According to PBEsol, a (0 1 0) slab of ScTaO$_{4}$ in No. 2 (d$_{slab}$ = 10.2 Å) has a calculated minimum direct band gap of 2.538 eV.
According to r2SCAN, a (11$\bar{2}$0) slab of Cd$_{2}$HgSeTe$_{2}$ in No. 156 (d$_{slab}$ = 6.7 Å) (remark: doubtful: it includes the strain energy of another functional's geometry) has a surface energy σ of 0.25 J/m^2.
At the PBEsol level, a (001) slab of Ti$_{3}$O$_{5}$ (thickness: approx. 10 Å) shows a unit cell dimension a of 3.759 Å, a lattice constant b of 9.742 Å, an avg. NN distance r$_{NN}$ of 1.883 Å and a separation of the outermost nuclei along the surface normal of 8.609 Å.
According to PBEsol, a freestanding sheet of Ge$_{5}$SiAsP$_{5}$ (remark: doubtful) has an electron affinity (EA) of 4.05 eV.
According to rev-vdW-DF2, ordered MoSe$_{0.5}$Te$_{1.5}$ in No. 156 (ε$_{biaxial}$ = +1.5%, strain plane (0001)) has a unit cell dimension a of 3.528 Å and a c lattice constant of 13.69 Å.
At the PBEsol level, a (11$\bar{2}$0) slab of ordered Ga$_{0.5}$Al$_{0.5}$As in No. 156 (d$_{slab}$ = 10.1 Å) shows an ionisation energy of 5.24 eV.
At the PBEsol level, a sheet of InGaS2 (remark: doubtful: the cell and its end members may not have kept one structure) shows an alloy formation energy referenced to the corresponding InS and GaS sheets of 9.675 meV/atom.
At the PBE level, a neutral F interstitial in Y3LuO6 in R3 (30-atom cell) shows a maximum atomic displacement in the host lattice of 0.245 Å.
At the PBE+D3(BJ) level, the (110) surface of zinc-blende CdTe in F-43m (4.7 Å film) shows an ionisation energy of 5.40 eV. When it is measured, the ionisation energy is 5.8 eV ((110) face).
According to PBE, HfSn$_{3}$O$_{8}$ in No. 111 has an E$_{form}$ of -1.99 eV/atom.
At the PBE+D3(BJ) level, a (11$\bar{2}$0) slab of Au$_{2}$AgSn in No. 187 (d$_{slab}$ = 6.2 Å) shows a mean density of states in a window of roughly ±0.2 eV centred on E$_{F}$ of 0.349 states/eV per atom.
At the r2SCAN level, a neutral palladium-on-silicon antisite (Pd$_\text{Si}$) (next to 2 Ni, 1 Pd, 3 Si and 4 Ti) in Ti$_{2}$PdNiSi$_{4}$ in No. 6 (calculated in a cell of 32 atoms) shows a mean density of states in a window of roughly ±0.4 eV centred on E$_{F}$ of 0.403 states/eV per atom.
According to PBE, chalcopyrite-type ZnGeP$_{2}$ has a mean atomic volume of 20.5 Å3/atom. As measured, ZnGeP2 (I-42d) has a volume of 20.05 Å³/atom (diffraction).
According to PBE, aluminum substituting for hafnium (Al$_\text{Hf}$) (site 1 of 2) in HfSeS in No. 156 (sublattice concentration 1/8) (remark: doubtful) has a M$_{tot}$ per cell of 0.000 μ_B and a maximum atom-resolved spin moment of 0.000 μ_B.
At the PBE level, a (1 1 1) slab of Ni$_{3}$Si in No. 221 (d$_{slab}$ = 10.0 Å) (remark: doubtful: it includes the strain energy of another functional's geometry) shows a surface energy σ of 1.88 J/m^2.
At the CHGNet 0.3.0 (machine-learned potential) level, a (10$\bar{1}$0) slab of NiAs-type CrTe in No. 194 (d$_{slab}$ = 7.0 Å) shows a surface energy σ of 0.17 J/m^2.
According to revPBE, a (0001) slab of hexagonal La$_{2}$O$_{3}$ (d$_{slab}$ = 6.2 Å) has an electron affinity (EA) of 1.58 eV. Experimentally, La2O3 (P-3m1) has an electron affinity of 1.9 eV.
At the AM05 level, the (100) surface of LiBeAs in P4/nmm (5.6 Å film) (remark: doubtful: it includes the strain energy of another functional's geometry) shows a surface energy σ of 0.90 J/m^2.
According to PET-OMat-S (machine-learned potential), ordered W$_{0.5}$Mo$_{0.5}$N in No. 156 has an E$_{form}$ of -0.39 eV/atom.
According to PET-OMAD-S (machine-learned potential), WMoGe$_{2}$Si$_{2}$ in No. 65 has a compression modulus of 195 GPa.
According to PBE, NbV5Sn2 in P-4m2 has a calculated density of 7.634 g/cc, an avg. NN distance r$_{NN}$ of 2.522 Å, a unit cell dimension a of 5.064 Å, a c lattice constant of 4.961 Å, a mean interatomic distance between vanadium and its 14 nearest neighbouring atoms of 2.921 Å and a mean interatomic distance between niobium and its 14 nearest neighbouring atoms of 2.938 Å.
According to HSE06, a (0001) slab of β-Ge$_{3}$N$_{4}$ (d$_{slab}$ = 6.2 Å) has an electron affinity (EA) of 4.70 eV.
At the r2SCAN level, P substituting for O (next to 1 Ga and 3 In) in GaZnInO4 in R3m (1 in 16) shows a ΔE$_{sub}$ of 6.89 eV.
According to HSE06, a (1 0 0) slab of ordered SnS$_{0.5}$Se$_{0.5}$ in No. 31 (d$_{slab}$ = 6.2 Å) has an ionisation energy of 5.45 eV.